First-principles data

Measurements on VLaO4 (P21/c) at ambient pressure find a volume of 13.90 Å³/atom (293 K, diffraction). LDA predicts that tetragonal VLaO4 (at 3 GPa) has a volume of 14.2 Å³ per atom.

GGA-PBEsol predicts that SnInCuS4 [I-4] has a volume of 23.0 Å³ per atom.